ZrCdMg2 [P4/mmm] was studied in vdW-DF, where its volume per atom equals 22.2 Å³/atom.

rhombohedral GdNdO2 [#166] was studied in SevenNet-0 (machine-learned potential), where its volume per atom equals 15.7 Å³/atom.

Within PET-OMat-S (machine-learned potential), RuAg3Co2 [P3m1] is found to have a volume per atom of 14.8 Å³/atom.

Within rev-vdW-DF2, monoclinic FPS3 [#7] (+2.4% biaxial strain in the (100) plane) is found to have a volume per atom of 23.3 Å³/atom.

monoclinic CH5NSe2 [#7] (at 4 GPa) was studied in DFT-LDA, where its volume per atom equals 11.0 Å³/atom.

In the lab, Ta (P-421m) shows a volume of 18.34 Å³/atom (diffraction). cubic Ta [#227] was studied in MACE-MPA-0 (machine-learned potential), where its volume per atom equals 18.9 Å³/atom.

Within DFT (PBEsol), tetragonal Ca3N6W2 [#139] (-1% biaxial strain in the (001) plane) is found to have a volume per atom of 13.2 Å³/atom.

When C8H12N4 (P-1) at ambient pressure is measured, the volume is 9.86 Å³/atom (183 K, diffraction). Within PET-OMAD-S+D3(BJ) (machine-learned potential), triclinic C8H12N4 [#2] (at 2 GPa) is found to have a volume per atom of 7.8 Å³/atom.

Within DFT (PBEsol), tetragonal FeNi9Zn2 [#123] (-3% biaxial strain in the (001) plane) is found to have a volume per atom of 10.5 Å³/atom.

Within HSE06 hybrid DFT, rhombohedral F6GaSc [#148] is found to have a volume per atom of 14.7 Å³/atom.

Within HSE06 hybrid DFT, orthorhombic SeZr3 [#63] (+3% uniaxial strain along [010]) is found to have a volume per atom of 20.9 Å³/atom.

Within PET-MAD-S 1.6+D3(BJ) (machine-learned potential), trigonal Bi2CaO6 [#162] is found to have a volume per atom of 14.6 Å³/atom.

monoclinic IrPTe [#14] was studied in DFT (PBEsol), where its volume per atom equals 19.0 Å³/atom.

Within HSE06 hybrid DFT, tetragonal ClLaO4Sb2 [#123] is found to have a volume per atom of 16.6 Å³/atom.

Within optB86b-vdW, cubic SiTi3 [#225] is found to have a volume per atom of 15.3 Å³/atom.

Within r2SCAN meta-GGA, cubic Ba2HgMoO6 [#225] is found to have a volume per atom of 15.1 Å³/atom.

When C5H4O3 (P21/c) at ambient pressure is measured, the volume is 9.97 Å³/atom (120 K, diffraction). monoclinic C5H4O3 [#14] (at 4 GPa) was studied in rVV10, where its volume per atom equals 8.2 Å³/atom.

TlGa2 [I4/mmm] was studied in r2SCAN meta-GGA, where its volume per atom equals 22.8 Å³/atom.

Within r2SCAN meta-GGA, monoclinic AgCoNiSb4 [#12] (-0.5% biaxial strain in the (010) plane) is found to have a volume per atom of 20.5 Å³/atom.

When CoPt (P4/mmm) at ambient pressure is measured, the volume is 13.34 Å³/atom (diffraction). Within DFT (PBEsol), orthorhombic CoPt [#51] (at 20 GPa) is found to have a volume per atom of 12.1 Å³/atom.

Experiment gives AsCu3S4 (Pmn21) a volume of 18.37 Å³/atom (diffraction). Within r2SCAN meta-GGA, monoclinic AsCu3S4 [#6] is found to have a volume per atom of 18.4 Å³/atom.

tetragonal AsSc4Se3 [#139] was studied in r²SCAN+D3(BJ)+SOC, where its volume per atom equals 20.0 Å³/atom.

Within TPSS, tetragonal Au2KP [#122] (+0.75% biaxial strain in the (001) plane) (remark: doubtful) is found to have a volume per atom of 31.8 Å³/atom.

cubic AlIrLiV [#216] was studied in DFT (PBEsol), where its volume per atom equals 13.0 Å³/atom.